{"compound": "Al2B2Co3", "space_group": "Cmmm, #65", "method": "r²SCAN", "bulk modulus K [GPa]": 205}
{"compound": "GeO4Tc", "space_group": "Cmmm, #65", "method": "r2SCANh", "calculated smallest valence-to-conduction band separation at the same k-point [eV]": 2.42, "density [g/cm3]": 6.41, "decomposition energy ΔE_d (compound minus competing phases) [meV per atom]": 29}
{"compound": "As3Sc3Sr", "space_group": "Pnma, #62", "method": "r²SCAN", "mean atomic volume [A^3/atom]": 24.6}
{"compound": "Ta2FeB2", "space_group": "P4/mbm", "system": "u: 4.0, double counting: fixed, bands: pbesol, kelvin: 600", "method": "PBEsol+DMFT at 600 K with U = 4 eV and a fixed double counting, paramagnetic", "paramagnetic DMFT band gap [eV]": 0.0, "maximum persistent local moment μ_loc (one Cartesian component, paramagnetic DMFT) [Bohr magnetons]": 1.39, "largest instantaneous local magnetic moment along one axis from DMFT [Bohr magnetons]": 2.07}
{"compound": "ZnMnCrTe3", "space_group": "P3m1", "method": "r2SCAN+rVV10", "maximum atomic magnetic moment μ_max [Bohr magnetons]": 4.46, "magnetization [T]": 0.34, "modulus of the electron spin polarization P(E_F) [%]": 100, "energy change from FM to the most stable non-FM ordering [meV per magnetic atom]": -69}
{"compound": "AgNa2O4Si", "space_group": "P4/nmm, #129", "method": "HSE06", "calculated smallest valence-to-conduction band separation at the same k-point [eV]": 1.99, "density [g/cm3]": 3.56, "decomposition energy ΔE_d (compound minus competing phases) [meV per atom]": 155}
{"compound": "Ge2O7W", "space_group": "P-1, #2", "method": "r2SCAN+rVV10", "mean atomic volume [A^3/atom]": 10.0}
{"compound": "AlPSc", "space_group": "I4/mmm, #139", "method": "r2SCAN+rVV10", "mean atomic volume [A^3/atom]": 20.7}
{"compound": "Cs2Cu2Te4Ti", "space_group": "C222, #21", "method": "r²SCAN", "formation enthalpy [eV/atom]": -0.87}
{"compound": "BeMoN2", "space_group": "P63mc", "method": "AFQMC on cohesion (against r2SCAN)", "AFQMC correction to the cohesive energy [eV/atom]": 0.19}
{"compound": "NbSbThZr", "space_group": "P21/m, #11", "method": "r²SCAN", "density [g/cm3]": 8.92, "cohesive energy [eV/atom]": 5.62, "density of states at the Fermi energy [per eV per atom]": 0.853}
{"compound": "Y3BiO6", "space_group": "I41/acd", "method": "r2SCAN+rVV10", "density [g/cm3]": 6.36, "decomposition energy ΔE_d (compound minus competing phases) [meV per atom]": 21, "cohesive energy [eV/atom]": 6.53}
{"compound": "GaSi5", "space_group": "P-3m1, #164", "method": "r²SCAN", "formation enthalpy [eV/atom]": 0.02}
{"compound": "HfNiSe4", "space_group": "P-3m1, #164", "method": "r2SCAN+rVV10", "formation enthalpy [eV/atom]": -0.92}
{"compound": "beta-lutetium disilicate", "method": "DD-r2SCANH with spin-orbit coupling", "calculated E_g [eV]": 8.21, "measured": "optical gap = 7.15 eV (10 K, exciton peak in synchrotron VUV luminescence excitation)"}
{"compound": "GaHf3In2", "space_group": "I4mm, #107", "method": "r²SCAN", "net magnetization [Bohr magnetons per atom]": 0.00}